Simulation summary

At the PET-MAD-S 1.6 (machine-learned potential) level, HfCu3S4 (space group No. 121) shows a volume per atom of 19.0 Å3/atom.
At the r²SCAN level, TiO2 (space group No. 33) (ε_[010] = +1%, uniaxial) shows an E_strained − E_unstrained of 0.278 meV per atom and a uniaxial tensile stress (negative in compression) of 0.374 GPa.
At the HSE level, Ti2Ta3 (space group No. 12) shows a computed VBM–CBM gap of 0.00 eV.
According to r²SCAN, Au2HgSiS3Te (space group Cm) (+2.25% biaxial strain in the (001) plane) has a cell parameter a of 9.320 angstrom, a lattice constant b of 7.897 angstrom, a cell parameter along the c axis of 7.135 angstrom, a ρ of 6.821 g cm⁻³, an average nearest-neighbor distance of 2.312 angstrom and a minimum distance from Te to its nearest neighbors of 2.561 angstrom.
At the GGA-PBEsol level, MgZr2Al (space group I4/mmm) (remark: without LO-TO splitting) shows a highest optical phonon frequency at Γ of 307 1/cm.
According to r²SCAN, zinc blende HgTe (uniaxially strained by +2% along [111], zero transverse strain) (remark: without LO-TO splitting) has a highest optical phonon frequency at Γ of 96 1/cm. When HgTe (zinc blende, F-43m) is measured, the highest zone-centre phonon is 116 cm⁻¹ (film, 1.5 K, resonant Raman scattering).
At the DFT-LDA level, PtIn6 (space group No. 123) (remark: doubtful: it includes the strain energy of another functional's geometry) shows a formation energy from the elements of -0.13 eV per atom.
At the r2SCAN+D4 level, MgCdZnO3 (space group No. 164) (ε_[0001] = -1%, uniaxial) shows a static k value of 16.6.
At the optB88-vdW level, Ni2ScGe2 (space group No. 139) shows a volume per atom of 15.4 Å3/atom.
According to r²SCAN, CsRbZn2Bi2 (space group No. 164) has a ρ of 5.620 g cm⁻³, an average nearest-neighbor distance of 3.148 angstrom, a cell parameter a of 4.714 angstrom, a cell parameter along the c axis of 11.78 angstrom and an average distance from the Bi site to its 3 nearest neighbors of 2.722 angstrom.
At the HSE level, LiBa4CuC2O10 (space group I-42m) (+1.5% uniaxial strain along [100]) shows a computed lowest direct bandgap of 3.444 eV, an E_strained − E_unstrained of 1.189 meV per atom and a uniaxial tensile stress (negative in compression) of 1.782 GPa.
According to PET-OMat-S (machine-learned potential), vacancy-ordered double perovskite Cs2ZrBr6 (space group No. 225) has a volume per atom of 39.6 Å3/atom.